DFT results

According to r2SCAN meta-GGA, YHf2N3 (space group P-3m1) has a ρλ of 10.5 10⁻¹⁶ Ω m², a ρ0λ along the optimal transport axis of 10.4 10⁻¹⁶ Ω m², a ρλ figure of merit along the least favorable axis of 10.7 10⁻¹⁶ Ω m² and a spin polarization of the current (negative for minority spin) of 0.00 %.
At the r2SCAN+rVV10 level, CdMoTeO6 (space group P-421m, no. 113) shows a density of 5.76 g/cc, a formation energy with respect to competing phases of 9 meV/atom and a cohesive energy of 4.67 eV/atom. When CdMoTeO6 (P-421m) is measured, the density is 5.59 g/cm³ (tetragonal, directly measured density).
At the r2SCAN+rVV10 level, La2Ni5B4 (space group C2/m, no. 12) shows a K0 of 152 GPa.
According to the study of adsorption in BEEF-vdW (on RPBE's structures), the (101) surface plane of HfZr2Ni4Sb4 (space group I-42m, no. 121) has a standard deviation of the carbon adsorption energy over the BEEF-vdW ensemble of 0.23 eV, a BEEF-vdW ensemble spread in ΔE_ads(CH3) of 0.13 eV and a σ_BEEF-vdW(ΔE_ads(C) − ΔE_ads(CH3)) of 0.23 eV.
According to r2SCAN+rVV10, NaLiSe (space group Pnma, no. 62) has a density of 3.14 g/cc, a formation energy with respect to competing phases of -20 meV/atom and a cohesive energy of 3.17 eV/atom.
At the r2SCAN meta-GGA level, Ho5Pt2Te2 (space group Cmce, no. 64) shows a density of 10.48 g/cc, a formation energy with respect to competing phases of -1 meV/atom and an electronic density of states at the Fermi level N(EF) of 0.72 per eV per atom.
According to HSE06 hybrid DFT, Cu2MgSnTe4 (space group I-42m, no. 121) has a theoretical Eg^dir of 0.89 eV and a theoretical band gap including spin-orbit coupling of 0.67 eV.
At the r2SCAN meta-GGA level, the (411) surface plane of Pd4Pt4Cd (space group I4/mmm, no. 139) shows a work function of 5.11 eV.
At the r2SCAN meta-GGA level, the (001) surface of CaTaRh2 (space group P4/mmm) shows a work function of 2.07 eV.
At the r2SCAN+rVV10 level, Dy2O2S (space group P-3m1, no. 164) shows a ΔEf of -3.60 eV/atom. Experiment gives Dy2O2S (P-3m1) a formation enthalpy of -1762 kJ/mol (powder, average of compiled experimental values).
At the r2SCAN meta-GGA level, Ho8Cu8AuPb7 (space group Fmm2, no. 42) shows a density of 11.05 g/cc, a formation energy with respect to competing phases of 97 meV/atom and an electronic density of states at the Fermi level N(EF) of 0.39 per eV per atom.
At the r2SCAN+rVV10 level, the (114) surface plane of Ga4PbSb2Te (space group I-42m, no. 121) shows a specific surface energy of 0.62 J m-2.